Computed values

In₄O₈Si (space group C2/m), P = 1.5 GPa | GGA-PBEsol | atomic volume 12.6 A^3/atom
Mg₂SeTe₃Zn₂ (space group Fmm2) | LDA | atomic volume 28.4 A^3/atom
Ga4As3P (space group P-43m) | GFN1-xTB (tight binding) | atomic volume 23.6 A^3/atom
Co₂In₂O₇Zn₂ (space group P6₃/mmc) | PBE+U | atomic volume 13.2 A^3/atom
L10 PtFe (space group P4/mmm) | GGA-PBEsol | atomic volume 13.6 A^3/atom [experiment: volume 13.80 Å³/atom (diffraction)]
Zr2Ti2Hf3Si5 (space group C2), at 3 GPa | PET-MAD-S 1.6 (machine-learned potential) | atomic volume 17.3 A^3/atom
V (space group Im3̄m), P = 6 GPa | WC | atomic volume 12.6 A^3/atom [experiment: V (Im-3m) at ambient pressure: volume 13.73 Å³/atom (diffraction)]
C₃Ge₃Si₈Sn₂ (space group P3m1) | r²SCAN | atomic volume 18.5 A^3/atom
rock-salt CV (space group Fm3̄m) | GGA-PBE | atomic volume 9.0 A^3/atom [experiment: volume 9.14 Å³/atom (diffraction)]
Pd2CdAl3 (space group Fmm2) | GGA-PBEsol | atomic volume 16.7 A^3/atom
LiO₄SnV (space group Imma) | PBE+U | atomic volume 12.0 A^3/atom
CoO₂Zn (space group P3m1), nonmagnetic calculation | r²SCAN | atomic volume 10.9 A^3/atom